According to r2SCAN, Cu2GaLu (space group P63/mmc) has a volume per atom of 16 Å3/atom. At the r2SCAN level, BiIn2Pr (space group P4/mmm) shows a volume per atom of 28 Å3/atom. According to r2SCAN, Ge2Nb2O7 (space group P21) has a volume per atom of 14 Å3/atom. According to r2SCAN, Au7Ba12Li (space group R-3) (NM calculation) has a volume per atom of 43 Å3/atom. According to r2SCAN, Ga3IrTi2 (space group P63/mmc) (NM calculation) has a volume per atom of 15 Å3/atom. At the r2SCAN+rVV10 level, C3N2Zr8 (space group C2/m) shows a volume per atom of 16 Å3/atom. According to r2SCAN, Ca4HfZr4Ge7O28 (space group P1) (no spin) has a volume per atom of 14 Å3/atom. According to r2SCANh, AsBi7Ga16S32 (space group I4) has a volume per atom of 25 Å3/atom. At the r2SCAN level, BaO5Si2 (space group Cmce) shows a volume per atom of 11 Å3/atom. When BaO5Si2 (Pnma) is measured, the volume is 15.05 Å³/atom (diffraction). At the r2SCAN+rVV10 level, CoNbO4 (space group I41md) shows a volume per atom of 10 Å3/atom. Experiment gives CoNbO4 (C2/m) a volume of 11.76 Å³/atom (diffraction). According to r2SCAN+rVV10, As3Se6Te (space group P21/m) has a volume per atom of 25 Å3/atom. At the r2SCAN level, AsCu3S4 (space group P-43m) shows a volume per atom of 18 Å3/atom. Measurements on AsCu3S4 (Pmn21) find a volume of 18.46 Å³/atom (diffraction). According to PBEsol, BiSc3Te2 (space group Immm) has a volume per atom of 25 Å3/atom. According to r2SCAN, As3GeZr2 (space group P-4m2) has a volume per atom of 19 Å3/atom. At the r2SCAN+rVV10 level, O4Se3Sm4 (space group Amm2) shows a volume per atom of 19 Å3/atom. In the lab, it shows a volume of 19.02 Å³/atom (293 K, diffraction). According to r2SCAN, BaO64Sc32Sr15 (space group Fmm2) has a volume per atom of 13 Å3/atom. At the r2SCAN level, CaCrFeLaO6 (space group Pc) shows a volume per atom of 11 Å3/atom. According to r2SCAN, Au2Gd (space group I4/mmm) has a volume per atom of 21 Å3/atom. According to r2SCAN, ErFS (space group P4/nmm) has a volume per atom of 16 Å3/atom. In the lab, ErFS (P4/nmm) shows a volume of 15.94 Å³/atom (diffraction). At the r2SCAN level, B2MgO6Pb2 (space group C2/m) shows a volume per atom of 12 Å3/atom. According to r2SCAN, Mg2Nb2O8V (space group C2/c) has a volume per atom of 11 Å3/atom. At the r2SCAN+rVV10 level, Bi3S2Te2 (space group R-3m) shows a volume per atom of 30 Å3/atom. At the r2SCAN+rVV10 level, TaTe5 (space group Cmcm) shows a volume per atom of 32 Å3/atom. At the r2SCAN+rVV10 level, Ga2MgN4Sn (space group Pmn21) shows a volume per atom of 13 Å3/atom. At the r2SCAN level, Ag2Al3Ba (space group P6/mmm) shows a volume per atom of 22 Å3/atom. At the r2SCAN+U level, O7Ru2Y2 pyrochlore shows a volume per atom of 12 Å3/atom. According to r2SCAN, BaFe2La2O7 (space group I4/mmm) has a volume per atom of 13 Å3/atom. According to r2SCAN, Ni27Si26V (space group Pm-3m) has a volume per atom of 11 Å3/atom. According to r2SCAN+rVV10, AlGaO3 (space group R32) has a volume per atom of 9 Å3/atom. According to r2SCAN+rVV10, In36OsSe18Te17 (space group Cm) has a volume per atom of 32 Å3/atom. According to r2SCAN, AlNOZn (space group Pna21) has a volume per atom of 11 Å3/atom. According to HSE06, Be2Te3Zn (space group Imm2) has a volume per atom of 24 Å3/atom.